First-principles data

compound	symmetry	system	method	remark	result	measured
(010) FrZnI3 surface	Cmc21, No. 36	14.7 Å film	HSEsol	-	calculated Eg 4.0 eV	-
(11-20) TiWN2 surface	P3m1, No. 156	6.1 Å film	hybrid DFT (HSE06)	doubtful: it includes the strain energy of another functional's geometry	surface energy σ 1.2 J m⁻²	-
Al	No. 139	bismuth substitutional, site fraction 1/36	DFT (r2SCAN)	-	a-axis lattice constant 2.858 Å; lattice constant c 4.026 Å; average distance from the dopant site to its 12 nearest neighbors 2.983 Å; relative change in volume per atom 3.323 %	-
PuZn2	Fd-3m, No. 227	-	DFT (PBEsol)	-	cell volume per atom 18 Å^3/atom	volume 19.47 Å³/atom (diffraction)
Ti4Co7Ge6	Im-3m, No. 229	indium substituting for germanium (In_Ge), 1 in 12	DFT (PBEsol)	-	substitution energy 1.6 eV	-
orthorhombic BeSiN2	Pna21	Nb substituting for Si, 1 in 8	DFT (r2SCAN)	doubtful: two programs disagree under PBEsol	maximum local spin moment 0.479 μB	-
NiAgBi2	P-3m1, No. 164	-	PET-OMat-S (machine-learned potential)	-	shear modulus (VRH average) 23.96 GPa; Young's modulus E in the Hill approximation 63.91 GPa; single-crystal elastic constant C11 96.48 GPa; single-crystal elastic constant C12 51.98 GPa; single-crystal elastic constant C13 46.54 GPa; single-crystal elastic constant C33 94.38 GPa	-
VSe2	P63/mmc, No. 194	-	r2SCAN+D3(BJ)	-	electronic DOS in a window of about ±0.4 eV centered on the Fermi energy 0.475 states/eV per atom; spin polarization near the Fermi level 47.40 %; maximum local spin moment 1.219 μB	-